First-principles data

Crystal & Space group & Case & Theory & Remark & Result & experiment \\
\hline
trigonal NbSSe & #156 & - & rev-vdW-DF2 & - & average volume per atom 20.5 Å³/atom & - \\
cubic RbBaHgBi & #216 & - & PET-MAD-S 1.6 (machine-learned potential) & - & average volume per atom 39.5 Å³/atom & - \\
tetragonal PdCoFe4 & #123 & - & DFT-r2SCAN & - & total magnetic moment per atom 2.25 μB/atom & - \\
tetragonal Ti2Co3Al & #123 & -0.75% (001) biaxial strain & DFT-r2SCAN & - & total magnetic moment per atom 0.35 μB/atom & - \\
monoclinic ZnYGaSe2Te2 & #5 & - & DFT-PBEsol & - & average volume per atom 28.2 Å³/atom & - \\
trigonal Sb4TeSe3Cl4 & #156 & -2.4% (0001) biaxial strain & MACE-MPA-0+D3(BJ) (machine-learned potential) & - & strain-induced change in total energy 6.557 meV atom⁻¹; average in-plane stress (tensile positive) -1.481 GPa & - \\
In2BSbAs2 & Imm2 & -1% uniaxial strain along [100] & mBEEF & - & electronic DOS in a window of about ±0.2 eV centered on the Fermi energy 0.105 states/eV per atom & - \\
rhombohedral Ba2PtNi3 & #166 & - & DFT-PBEsol & without LO-TO splitting & top zone-centre optical mode 182 cm^-1 & - \\
trigonal Zn3SSe2 & #156 & - & TPSS & doubtful: it includes the strain energy of another functional's geometry & formation energy per atom -0.69 eV atom⁻¹ & - \\
trigonal Mg3Zn3S4Te2 & #156 & - & DFT-PBEsol & - & lowest optical phonon frequency at Γ (imaginary shown as negative) 22.42 cm^-1 & - \\
Ga4Al2PSb5 & R3 & -4.5% biaxial strain in the (10-10) plane & DFT-HSE06 & - & theoretical electronic band gap 0.40 eV & - \\
tetragonal FeCo2Ge & #123 & - & DFT-r2SCAN & doubtful: it includes the strain energy of another functional's geometry & formation energy per atom -0.17 eV atom⁻¹ & FeCo2Ge (Fm-3m): formation enthalpy = -46 kJ/mol (give or take 0.022, at 298 K, by direct synthesis calorimetry) \\
tetragonal Sc3CoPt2 & #123 & - & MACE-MPA-0 (machine-learned potential) & - & formation energy per atom -0.95 eV atom⁻¹ & - \\
rhombohedral Mg2Cd2S3Se & #160 & - & DFT-HSE06 & - & theoretical minimum direct band gap 2.280 eV & - \\
trigonal Na2BaMnP2O8 & #164 & - & DFT-HSE06 & - & unit cell dimension a 5.416 Å; c-axis length 7.065 Å; density 3.962 g/cm3; average nearest-neighbor distance ⟨d_NN⟩ 1.779 Å & a = 5.376, c = 7.1 Å (trigonal, triangular Mn layers, single crystal X-ray diffraction) \\
monoclinic Ca2IrGaO6 & #12 & -0.75% (010) biaxial strain & DFT-PBEsol & - & average volume per atom 11.2 Å³/atom & - \\
C7H8O2Te & P-1 & -1.5% uniaxial strain along [010] & r²SCAN+rVV10 & - & average volume per atom 10.4 Å³/atom & - \\
cubic MgIrRhAl & #216 & - & SOGGA & without LO-TO splitting & top zone-centre optical mode 364 cm^-1 & - \\
trigonal Zr3Se2Te4 & #164 & -1.5% (0001) biaxial strain & HSE06+D3(BJ) & - & electronic DOS in a window of about ±0.2 eV centered on the Fermi energy 0.223 states/eV per atom; strain-induced change in total energy 3.852 meV atom⁻¹; average in-plane stress (tensile positive) -1.554 GPa & - \\
trigonal PbHg2Te3 & #164 & under 2 GPa pressure & DFT-HSE06 & - & theoretical electronic band gap 0.00 eV & - \\
hexagonal Zr2ScN & #194 & - & optB88-vdW & doubtful: it includes the strain energy of another functional's geometry & formation energy per atom -1.06 eV atom⁻¹ & - \\
AlNb2Mo & Fm-3m & - & PET-OMat-S (machine-learned potential) & - & average volume per atom 17.0 Å³/atom & - \\
C10H4F2O2S & Pnma & at 1.5 GPa & HSE06+D3 & - & average volume per atom 10.4 Å³/atom & C10H4F2O2S (Pnma) at ambient pressure: volume = 11.22 Å³/atom (120 K, diffraction) \\
laitakarite (Bi4Se3) & - & - & SCAN+rVV10 & - & average volume per atom 30.2 Å³/atom & volume = 30.08 Å³/atom (diffraction) \\